formula & space group & system & theory & volume [Å³ per atom] & measured \\
\hline
Hf$_3$Sc & P6$_3$/mmc & - & r²SCAN & 22.6 & - \\
Cu$_2$PSe$_3$ & P2$_1$/c & - & r²SCAN+rVV10 & 21.5 & - \\
Sn$_3$NiCa$_3$ & C2/m & - & r²SCAN & 26.2 & - \\
In$_{15}$Ag$_{16}$AsSe$_{16}$S$_{16}$ & C2 & - & r²SCAN & 26.2 & - \\
Sn$_2$Sb$_2$Se$_5$ & P$\bar{3}$m1 & - & r²SCAN+rVV10 & 27.1 & - \\
Ti$_8$BC$_3$ & R$\bar{3}$m & no spin & r²SCAN & 13.4 & - \\
TlIn3Se4 & I422 & - & r²SCAN & 28.6 & - \\
antipovite (Cu$_5$O$_{10}$P$_2$) & - & - & r²SCAN+U+rVV10 & 10.8 & volume = 11.35 Å³/atom (diffraction) \\
SnTi$_4$O$_{10}$ & P4$_2$/mnm & - & r²SCAN+rVV10 & 10.7 & - \\
ScTlF$_6$ & R$\bar{3}$ & - & r²SCAN+rVV10 & 14.3 & - \\
AlZr$_2$ & I4/mcm & - & r²SCAN & 21.0 & - \\
MoTi$_2$Si$_6$ & C222 & - & r²SCAN & 13.7 & - \\
Pt$_2$MgSc$_3$ & P$\bar{3}$m1 & - & r²SCAN & 18.9 & - \\
FeScGe & P$\bar{6}$2m & - & r²SCAN & 16.3 & - \\
L12 Ni$_3$Fe & - & - & r²SCAN & 10.8 & volume = 11.14 Å³/atom (diffraction) \\
Zr$_3$Sc$_2$N$_4$ & P$\bar{3}$m1 & - & r²SCAN & 13.1 & - \\
Ti$_3$NiBi$_2$Pb$_2$O$_{12}$ & P1 & - & r²SCAN+U+rVV10 & 12.5 & - \\
CoPt7N16 & R-3 & - & r²SCAN & 9.2 & - \\
stannite Cu2HgSiTe4 & I-42m & - & r²SCAN+rVV10 & 27.5 & - \\
ilmenite-type MnGeO$_3$ & R$\bar{3}$ & - & r²SCAN+rVV10 & 10.3 & MnGeO3 (Pbca): volume = 12.20 Å³/atom (diffraction) \\
ZnMg$_2$O$_3$ & P$\bar{3}$m1 & - & r²SCAN & 9.4 & - \\
SnAgLu & P$\bar{6}$2m & - & r²SCAN & 22.5 & - \\
NaI$_3$O$_8$ & P$\bar{4}$ & - & r²SCAN & 16.0 & - \\
SiPN$_3$ & Cc & - & r²SCAN+rVV10 & 11.1 & - \\
Pt11AlGe24 & P2/m & - & r²SCAN & 17.8 & - \\
ScSi$_3$ & Cmcm & - & PBEsol & 16.1 & - \\
CoY$_3$O$_6$ & R$\bar{3}$ & - & r²SCAN & 13.0 & - \\
CaCdO2 & R-3m & - & r²SCAN & 13.3 & - \\
Ni$_2$Hf$_2$Mg$_7$ & Cmmm & - & r²SCAN & 20.0 & - \\
rock-salt LaN & Fm-3m & - & r²SCAN+rVV10 & 18.5 & volume = 18.50 Å³/atom (diffraction) \\
MnZnPb$_2$O$_6$ & R3 & - & HSE06 & 12.6 & - \\
HgAg$_2$Ca$_6$ & Immm & - & r²SCAN & 31.2 & - \\